First-principles data

Calculations on a neutral Al vacancy (site 1 of 4) in TiTaAl4 in Imma (24-atom cell) with GGA-PBE yield a D(E) averaged from about 0.4 eV below to about 0.4 eV above EF of 0.497 states/eV per atom.

Calculations on V_{Hf}[0] (site 2 of 3) in C2Hf3N2Zr in No. 25 (32-site supercell) with vdW-DF-cx yield a D(E) averaged from about 0.4 eV below to about 0.4 eV above EF of 0.165 states/eV per atom.

With r²SCAN, we obtain for Cl3PY2 in No. 123 a D(E) averaged from about 0.4 eV below to about 0.4 eV above EF of 0.169 states/eV per atom.

Calculations on HfPtSe3Te in P3m1 with GGA-PBE yield a D(E) averaged from about 0.4 eV below to about 0.4 eV above EF of 0.206 states/eV per atom.

With GGA-PBEsol, we obtain for Cu a D(E) averaged from about 0.4 eV below to about 0.4 eV above EF of 0.336 states/eV per atom, a shear modulus (VRH average) of 55.47 GPa, an isotropic Young's modulus in the Voigt–Reuss–Hill (VRH) scheme of 149.8 GPa, a c11 of 202.5 GPa, a c12 of 149.3 GPa and a c44 of 90.34 GPa. In experiments on Cu (Fm-3m), the shear modulus is 44 GPa (fcc), the Young's modulus is 130 GPa (fcc, 298 K), the C11 is 170 GPa (fcc, single crystal, 298 K), the C12 is 119.9 GPa (single crystal, 298 K) and the C44 is 75 GPa (single crystal, 300 K).

Calculations on CoNi3Si8 in R-3m with GGA-PBEsol yield a D(E) averaged from about 0.4 eV below to about 0.4 eV above EF of 0.225 states/eV per atom.

With GFN1-xTB (tight binding), we obtain for Sb_{Pt} (next to 2 S and 4 Se) in Pt2SSe3 in No. 6 (1/8 substitution) a D(E) averaged from about 0.4 eV below to about 0.4 eV above EF of 0.310 states/eV per atom.

With r²SCAN, we obtain for Co4MoTa in No. 216 a D(E) averaged from about 0.4 eV below to about 0.4 eV above EF of 1.537 states/eV per atom.

With GGA-PBE, we obtain for TiNb2Al8 in C2/m a D(E) averaged from about 0.4 eV below to about 0.4 eV above EF of 0.465 states/eV per atom and an E_mix (ref. Nb3Al8 and Ti3Al8, both C2/m) of 4.083 meV atom⁻¹.

Calculations on Al_{Pt}[0] in fluorite-type Al2Pt (48-site supercell) with LAK yield a D(E) averaged from about 0.4 eV below to about 0.4 eV above EF of 0.351 states/eV per atom.

Calculations on CHf5P4 in No. 87 with LDA yield a D(E) averaged from about 0.4 eV below to about 0.4 eV above EF of 0.353 states/eV per atom.

With r2SCAN+rVV10, we obtain for IrPtSi2 (100) in No. 31 (5.3 Å slab) a D(E) averaged from about 0.4 eV below to about 0.4 eV above EF of 0.399 states/eV per atom.

With WC, we obtain for a neutral As-on-Hg antisite in HgZn4As3 in P4/mmm (32-atom cell) a D(E) averaged from about 0.4 eV below to about 0.4 eV above EF of 0.231 states/eV per atom.

Calculations on HfZrN2 in Pm with SCAN yield a D(E) averaged from about 0.4 eV below to about 0.4 eV above EF of 0.301 states/eV per atom.

Calculations on Nb with PW91 (remark: doubtful) yield a D(E) averaged from about 0.4 eV below to about 0.4 eV above EF of 1.398 states/eV per atom.

With GGA-PBE, we obtain for V_{Pt}[0] in Pt (27-site supercell) a D(E) averaged from about 0.4 eV below to about 0.4 eV above EF of 1.499 states/eV per atom.

Calculations on TaMoN2 in P-6 with r²SCAN yield a D(E) averaged from about 0.4 eV below to about 0.4 eV above EF of 0.498 states/eV per atom.

With LDA, we obtain for Ti_{Mo}[0] in MoS4Ti in No. 187 (24-site supercell) a D(E) averaged from about 0.4 eV below to about 0.4 eV above EF of 0.478 states/eV per atom.

With GGA-PBE, we obtain for Bi_{Sn} in Ge5Si2Sn in No. 156 (1/4 substitution) (remark: doubtful) a D(E) averaged from about 0.4 eV below to about 0.4 eV above EF of 0.130 states/eV per atom.

With GGA-PBE, we obtain for Ge_{Al} in AlCHfNb in No. 164 (1/8 substitution) a D(E) averaged from about 0.4 eV below to about 0.4 eV above EF of 0.342 states/eV per atom.

With GGA-PBEsol, we obtain for O_{N} in NZr2 in No. 136 (1/8 substitution) a D(E) averaged from about 0.4 eV below to about 0.4 eV above EF of 0.511 states/eV per atom.

Calculations on Hf5Ga3 in P63/mcm with GGA-PBE (remark: doubtful: the average over energy may be far from the value at the Fermi level itself, and can even change the other way) yield a D(E) averaged from about 0.4 eV below to about 0.4 eV above EF of 0.718 states/eV per atom.

With SCAN, we obtain for Ni3Ru2Si10 in No. 71 a D(E) averaged from about 0.4 eV below to about 0.4 eV above EF of 0.270 states/eV per atom.

With r²SCAN, we obtain for P_{S} in SSiTh in No. 139 (1/10 substitution) a D(E) averaged from about 0.4 eV below to about 0.4 eV above EF of 0.190 states/eV per atom.

Calculations on Ti2CN in R-3m with GGA-PBEsol yield a D(E) averaged from about 0.4 eV below to about 0.4 eV above EF of 0.305 states/eV per atom.

Calculations on S_{N} in MoN in No. 194 (1/16 substitution) with GGA-PBEsol yield a D(E) averaged from about 0.4 eV below to about 0.4 eV above EF of 0.447 states/eV per atom.

With GGA-PBE, we obtain for CsMn2P2 in No. 139 a D(E) averaged from about 0.4 eV below to about 0.4 eV above EF of 0.656 states/eV per atom, a spin polarisation of the electronic states near the Fermi level of -60.72 % and a highest spin magnetic moment among all atomic sites of 1.716 μ_B. Experiment gives it an ordered moment of 2.94 μB (for Mn, at 3.5 K, by neutron diffraction, on a powder).

Calculations on Nb substituting for Ti in ZrTiNO in R3m (25% Nb) with rSCAN yield a D(E) averaged from about 0.4 eV below to about 0.4 eV above EF of 0.396 states/eV per atom.

With r2SCAN+SOC, we obtain for a neutral C vacancy in TaNbC2 in R-3m (28-atom cell) a D(E) averaged from about 0.4 eV below to about 0.4 eV above EF of 0.347 states/eV per atom.

With r²SCAN, we obtain for Al_{Mo}[0] (site 1 of 2) in Al2C2Fe3Mo3 in No. 115 (30-site supercell) a D(E) averaged from about 0.4 eV below to about 0.4 eV above EF of 0.653 states/eV per atom, a spin polarisation of the electronic states near the Fermi level of -30.64 %, a total magnetization of the cell of 19.56 μ_B and a highest spin magnetic moment among all atomic sites of 2.299 μ_B.

Calculations on V_{Al}[0] in Al2CuO4 in No. 227 (28-site supercell) with GGA-PBEsol (remark: doubtful) yield a D(E) averaged from about 0.4 eV below to about 0.4 eV above EF of 0.480 states/eV per atom, a total magnetization of the cell of 6.992 μ_B and a highest spin magnetic moment among all atomic sites of 0.778 μ_B.

With GGA-PBE, we obtain for Zn_{Al} (site 2 of 3) in Al6Re in No. 63 (1/24 substitution) a D(E) averaged from about 0.4 eV below to about 0.4 eV above EF of 0.260 states/eV per atom.